Q: What does HSE06 give for Li4SnGeO6 (C2)?
A: The calculated least direct gap is 5.78 eV, the calculated band gap with spin-orbit coupling is 5.59 eV and the calculated least direct gap with spin-orbit coupling is 5.78 eV.

Q: What does r2SCAN give for Au1 Ba1 Ge2 (Cmcm, No. 63)?
A: The volume is 26.3 Å³ per atom.

Q: What does r2SCAN+U+rVV10 give for Tl2MnI2Br4 (C2/m)?
A: The site moments (Mn) is 3.86 μB, the site moments (I) is -0.26 μB and the site moments (Br) is -0.08 μB.

Q: What does r2SCAN give for Pd14AgSb (P4/mmm)?
A: The unscreened plasma energy of free electrons is 3.90 eV, the least unscreened plasma energy over polarisations is 3.61 eV, the plasmonic quality −ε1/ε2 at 633 nm is 0.61, the sunlight absorbed by an opaque piece is 30 %, the daylight through a 10 nm film is 23 % and the width of hyperbolic range is 0.00 eV.

Q: What does r2SCAN give for CeNiC2 (Amm2)?
A: The log moment slope with log volume is 1.57 and the hydrostatic bulk modulus is 134 GPa.

Q: What does r2SCAN give for C1 Mg1 Ni2 Ru1 (P4/mmm, No. 123)?
A: The shear modulus is 104 GPa, the Young's modulus is 266 GPa, the Poisson ratio is 0.28, the density is 7.34 g/cm³, the hydrostatic bulk modulus is 204 GPa and the universal anisotropy index is 0.49.

Task: estimate the r2SCAN+rVV10 result for Co1 Cs2 S4 Ti1 (Fddd, No. 70).
Answer: mean Bader basin volume (Cs) 38.4 Å³, mean Bader basin volume (Co) 12.9 Å³, mean Bader basin volume (Ti) 10.0 Å³ and mean Bader basin volume (S) 34.7 Å³

Q: What does r2SCAN give for Br1 In1 O4 Sb2 (P4/mmm, No. 123)?
A: The electron mass (in the ab plane) is 0.23 m_e and the electron mass (along c) is 0.40 m_e.

Q: What does r2SCAN+rVV10 give for Br4 I1 Pd1 (P-1, No. 2)?
A: The calculated band gap is 0.36 eV.

Q: What does r2SCAN+rVV10 shifted to the HSE06 gap give for KCa2Cd2Sb3 (Pnma)?
A: The refractive index at long wavelengths is 3.34, the electronic permittivity is 11.2, the refractive index at 589 nm is 4.06, the birefringence at long wavelengths is 0.082, the birefringence at 589 nm is 0.194 and the onset of direct absorption at 1 per μm is 1.08 eV.

Task: estimate the HSE06 result for C12H12EuNaO12 (C2221, No. 20).
Answer: calculated least direct gap 2.29 eV

Q: What does r2SCAN give for NbRh5Si (P4/mmm)?
A: The energy of formation is -0.62 eV per atom.

Task: estimate the r2SCAN result for Cu1 La1 Se3 Sn1 (Pnma, No. 62).
Answer: electrons per atom (filled shells, La 5d) 1.8, electrons per atom (filled shells, La 4f) 0.2, band centre from the valence band top (filled shells, La 4f) -1.59 eV, electrons per atom (filled shells, Cu 3d) 9.8, band centre from the valence band top (filled shells, Cu 3d) -1.82 eV and electrons per atom (filled shells, Sn 5s) 1.9

Task: estimate the r2SCAN+rVV10 result for C7H10O6 (P21, No. 4).
Answer: bulk over shear modulus 2.43, longitudinal sound speed 3.81 km/s, transverse sound speed 1.97 km/s, mean sound speed 2.20 km/s, Debye temperature 325 K and minimum lattice thermal conductivity 1.1 W/(m K)

Task: estimate the r2SCAN result for Ca1 Co1 Y3 (C2/m, No. 12).
Answer: electrons per atom (filled shells, Y 4d) 2.1, band centre from the Fermi level (filled shells, Y 4d) -1.23 eV, electrons per atom (filled shells, Co 3d) 7.9 and band centre from the Fermi level (filled shells, Co 3d) -1.90 eV

Q: What does r2SCAN give for Cr2 Na2 Se6 Sn1 (C2/m, No. 12)?
A: The mean spins with what they induce (Cr) is 3 μB.

Q: What does HSE06 give for gaudefroyite (Ca4Mn3O3(BO3)3(CO3))?
A: The calculated least direct gap is 3.52 eV.

Task: estimate the r2SCAN result for Ba1 O4 Re1 (I41/a, No. 88).
Answer: mean electron mass 4.30 electron masses

Task: estimate the r2SCAN result for Cu5MgO8 (F-43m).
Answer: bulk over shear modulus 2.73, longitudinal sound speed 6.95 km/s, transverse sound speed 3.44 km/s, mean sound speed 3.87 km/s, Debye temperature 533 K and minimum lattice thermal conductivity 1.7 W/(m K)

Task: estimate the r2SCAN+U result for F6 Ni1 Sr1 Zn1 (P-31c, No. 163).
Answer: effective density of valence states at 300 K 3.7e+21 per cm³, distance to the next valence band of its spin 0.00 eV and distance to the valence top of the other spin 0.08 eV

Task: estimate the r2SCAN+rVV10 result for Br4 Rb1 Tl3 (Cmmm, No. 65).
Answer: electrons per atom (filled shells, Rb 4p) 6.0, band centre from the valence band top (filled shells, Rb 4p) -9.98 eV, electrons per atom (filled shells, Tl 6s) 2.0, band centre from the valence band top (filled shells, Tl 6s) -3.85 eV, electrons per atom (filled shells, Tl 6p) 0.8 and electrons per atom (filled shells, Br 4p) 5.5

Q: What does r2SCAN give for Au3 Rh2 Ti3 (P-62m, No. 189)?
A: The mean Bader charge (Ti) is 1.53 e, the mean Bader charge (Rh) is -1.15 e and the mean Bader charge (Au) is -0.76 e.

Task: estimate the r2SCAN result for Ca1 La2 Ni1 Sr1 (P4/mmm, No. 123).
Answer: quadrupole coupling size (Ca) 5.52 MHz, highest NQR line (Ca) 1.18 MHz, field gradient Vzz (La) 3.23 ×10²¹ V/m², field gradient's asymmetry (La) 0.51, quadrupole coupling size (La) 16.1 MHz and highest NQR line (La) 3.36 MHz

As measured, MnB4 (monoclinic, Peierls-distorted, P21/c) has a bulk modulus of 254 GPa (synchrotron powder X-ray diffraction in diamond anvil cell).
Q: What does r2SCAN give for MnB4 (Pnnm)?
A: The log moment slope with log volume is 1.80 and the hydrostatic bulk modulus is 273 GPa.